Simulation summary

TPSSh run on HgGe2O5 (P-1) finished: theoretical band gap = 2.0 eV
hybrid DFT (HSE06) run on YPd5S (P4/mmm) finished: density of states within about 0.2 eV of the Fermi level = 0.328 states/eV per atom
DFT (LDA) run on C18H8B2N4O4 (P-1) (remark: doubtful) finished: hole mass (harmonic mean over directions) = 1.088 m_e
DFT (r2SCAN) run on BaPbO2 (P4/mmm) finished: hole mass (harmonic mean over directions) = 0.206 m_e, shear modulus (Hill average) = 39.73 GPa, Young's modulus (Hill average) = 103.3 GPa, elastic constant C11 = 133.0 GPa, elastic constant C12 = 68.89 GPa
DFT (r2SCAN) run on Ti4RuCo4Ni (P4/mmm), (001) in-plane biaxial strain of +0.75% finished: density of states within about 0.2 eV of the Fermi level = 0.878 states/eV per atom, energy relative to the unstrained cell = 1.452 meV/atom, mean in-plane stress, positive in tension = 3.048 GPa
DFT-PBEsol run on Sc2InS (R-3m) finished: density of states within about 0.2 eV of the Fermi level = 0.485 states/eV per atom, mean Fermi velocity = 4.289 10⁵ m/s
DFT (r2SCAN) run on La4IrO7 (C2/m), pressurized to 8 GPa finished: lattice constant a = 13.44 Å, lattice constant b = 3.910 Å, lattice constant c = 9.213 Å, density = 8.130 g/cm³, mean distance to the nearest neighbour = 2.194 Å, shortest distance from O to its first shell of neighbours = 1.955 Å
HSE06+BSE run on Pb2Zr3O8 (C2/m) finished: refractive index at 589 nm with excitons = 2.340
TASK run on IrB2 (Pmmn) finished: density of states within about 0.2 eV of the Fermi level = 0.253 states/eV per atom
DFT-PBEsol run on MgMoIr2 (P4/mmm) (remark: without LO-TO splitting) finished: top optical phonon = 307 cm⁻¹
hybrid DFT (HSE06) run on CaMgZnSi2 (I-4m2) finished: bulk modulus = 64 GPa
DFT-PBEsol run on coesite (SiO2) (C2/c), (100) in-plane biaxial strain of -1% finished: volume = 11 Å³ per atom [measured: unstrained SiO2 (C2/c): volume 11.39 Å³/atom (diffraction)]
SevenNet-0 (machine-learned potential) run on YNiCu (Pmma), (100) in-plane biaxial strain of +1% (remark: doubtful: it relaxed to a cell whose proportions differ from the given one's by over 8%) finished: volume = 18 Å³ per atom
DFT (r2SCAN) run on Ta2Ni2GeSi (Pmc21) finished: volume = 14 Å³ per atom
hybrid DFT (HSE06) run on Ti3SnO8 (P2), +0.75% uniaxial strain along [100] finished: theoretical band gap = 4.0 eV
r2SCAN+D3(BJ) run on In3Ga3AsP5 (Pm) finished: hole mass (harmonic mean over directions) = 0.264 m_e